{"compound": "Pt₂WSe₃Te₃", "space_group": "Cm", "system": "at 4 GPa", "method": "r²SCAN+rVV10", "unit-cell edge length a [angstrom]": 19.87, "lattice parameter b [angstrom]": 3.689, "unit-cell parameter c [angstrom]": 5.429, "ρ [g/cm^3]": 9.960, "nearest-neighbor distance averaged over all atoms [angstrom]": 2.558}
{"compound": "Ni₄Pt", "space_group": "I4/m", "system": "+1.6% biaxial strain in the (001) plane", "method": "DFT-PBEsol", "unit-cell edge length a [angstrom]": 5.734, "unit-cell parameter c [angstrom]": 3.504, "ρ [g/cm^3]": 12.39, "nearest-neighbor distance averaged over all atoms [angstrom]": 2.499, "shortest Ni–neighbor distance in the first coordination shell [angstrom]": 2.488, "maximum first-shell bond length around nickel [angstrom]": 2.607}
{"compound": "C₂H₁₂N₁₂O₄", "space_group": "C2/c", "method": "rVV10", "effective mass of electrons [mₑ]": 8.12}
{"compound": "GeIn₂Te₄", "space_group": "I4̄m2", "method": "LAK", "remark": "doubtful: it includes the strain energy of another functional's geometry", "heat of formation [eV/atom]": -0.09}
{"compound": "Zn₄AuAgPt₆", "space_group": "I4/mmm", "method": "r²SCAN+rVV10", "average DOS within approximately ±0.4 eV of the Fermi level [states/eV per atom]": 0.290}
{"compound": "Cr₅Nb", "space_group": "Cmmm", "method": "DFT-r2SCAN", "average DOS within approximately ±0.2 eV of the Fermi level [states/eV per atom]": 0.589}
{"compound": "Al₂MoTi₃", "space_group": "P3̄m1", "method": "DFT-r2SCAN", "average DOS within approximately ±0.2 eV of the Fermi level [states/eV per atom]": 0.397}
{"compound": "C₆H₈N₂O₂", "space_group": "P2₁/c", "system": "at 2 GPa", "method": "MACE-MPA-0+D3(BJ) (machine-learned potential)", "remark": "doubtful: it relaxed to a cell whose proportions differ from the given one's by over 8%", "atomic volume [Å3/atom]": 8.6, "experiment": "C6H8N2O2 (P21/c) at ambient pressure: volume 9.13 Å³/atom (100 K, diffraction)"}
{"compound": "FeKO₆I", "space_group": "P312", "system": "at 5 GPa", "method": "MS2", "magnetic moment [μ_B/atom]": 0.22}
{"compound": "Sc₆PAs₅", "space_group": "C2/m", "method": "DFT-r2SCAN", "average DOS within approximately ±0.4 eV of the Fermi level [states/eV per atom]": 0.118}
{"compound": "β-quartz-type aluminum orthophosphate", "method": "DFT-HSE06", "atomic volume [Å3/atom]": 14.2, "experiment": "AlPO4 (P3221): volume 12.88 Å³/atom (298 K, diffraction)"}
{"compound": "potassium lutetium sulfide", "space_group": "R3̄m", "method": "DFT-HSE06", "calculated minimum vertical band gap [eV]": 4.278, "harmonic mean of the directional hole effective masses [mₑ]": 0.508}
{"compound": "Ta₈Nb", "space_group": "I4/mmm", "method": "OFR2", "atomic volume [Å3/atom]": 17.8}
{"compound": "AuAg2Sn2", "space_group": "Pmma", "method": "DFT (LDA)", "average DOS within approximately ±0.2 eV of the Fermi level [states/eV per atom]": 0.364}
{"compound": "FeO₄", "space_group": "I4̄2m", "method": "LDA+SOC", "calculated energy gap [eV]": 0.89}
{"compound": "PbZr₄C₂Se", "space_group": "P6̄m2", "method": "MACE-MPA-0 (machine-learned potential)", "elastic stiffness constant C44 [GPa]": 60.91, "Poisson's ratio (Hill)": 0.271, "polycrystalline longitudinal sound velocity [km/s]": 5.263, "transverse wave speed cT in a polycrystalline solid [km/s]": 2.949, "ΘD (elastic) [K]": 375.6}
{"compound": "In4GaAs5", "space_group": "R-3m", "method": "MACE-MPA-0 (machine-learned potential)", "bulk modulus [GPa]": 65}
{"compound": "AlRbSbH", "space_group": "P6₃mc", "method": "DFT (LDA)", "atomic volume [Å3/atom]": 25.7}
{"compound": "Sn₃Ta₂Te₁₀", "space_group": "P3̄m1", "system": "+3% biaxial strain in the (0001) plane", "method": "r²SCAN+rVV10", "average DOS within approximately ±0.4 eV of the Fermi level [states/eV per atom]": 0.509}
{"compound": "L12 Pt₃Y", "method": "DFT-PBEsol", "average DOS within approximately ±0.2 eV of the Fermi level [states/eV per atom]": 0.719, "mean magnitude of the group velocity on the Fermi surface [10⁵ m/s]": 4.041}
{"compound": "Sn₄AuNi₂", "space_group": "R3̄m", "method": "PET-OMat-S (machine-learned potential)", "heat of formation [eV/atom]": -0.22}
{"compound": "BiTeSe₃", "space_group": "P2₁/m", "system": "at 6 GPa", "method": "MS2", "reflectance (589 nm) [%]": 56.82, "589 nm refractive index": 4.824, "Im(ñ) at 589 nm": 3.281, "193 nm refractive index": 1.000, "Im(ñ) at 193 nm": 1.773}
{"compound": "BiMoTi₂Zr₄", "space_group": "Amm2", "method": "vdW-DF", "average DOS within approximately ±0.2 eV of the Fermi level [states/eV per atom]": 0.868}
{"compound": "HgAg₂GeSe₄", "space_group": "Pmn2₁", "system": "+1% biaxial strain in the (001) plane", "method": "PET-OMat-S (machine-learned potential)", "atomic volume [Å3/atom]": 27.9}